Calculated properties

formula	space group	system	lab value	method	enthalpy of formation [eV atom⁻¹]
Mn2 O3 Zn1	Cmc2₁	-	-	r²SCAN	-1.80
BaMg5Sb4	R3m	-	-	HSEsol	-0.67
F6 K1 Rb2 Tl1	Fm3̄m	-	-	r²SCAN	-2.64
Al1 Mn2 O6 Os1	R3	-	-	r²SCAN+U	-2.07
Ba5 F10 H2 S3	P1	-	-	r²SCAN+rVV10	-3.14
Na1 O3 Rb1 Te1	P6₃	-	-	GGA-PBE	-1.41
Li2 Nd1 Sb2	P4/nmm	-	-	r²SCAN	-0.86
Ag1 Br1 Cl4	C2/c	-	-	GGA-PBE	-0.16
As1 N1 O1 Th2	Pmmn	-	-	r²SCAN	-2.53
Al3 Pt5	Pbam	-	formation enthalpy -704 kJ/mol (quoted from the de Boer and Pretorius compilations)	GGA-PBE	-0.90
C4 N1 Sc1 Ti4	I4/mmm	-	-	r²SCAN	-1.18
Lu1 O4 Sb1	Cmc2₁	-	-	r²SCAN	-2.48
TaTe2Br6	C2/m	-	-	r²SCAN	-0.77
Bi1 In1	P4/nmm	-	-	r²SCAN+rVV10	-0.03
TiTa4As3P2	P63/mmc	no spin	-	r²SCAN	-0.85
NpRh2Sb2	I4/mmm	-	-	GGA-PBE	-0.31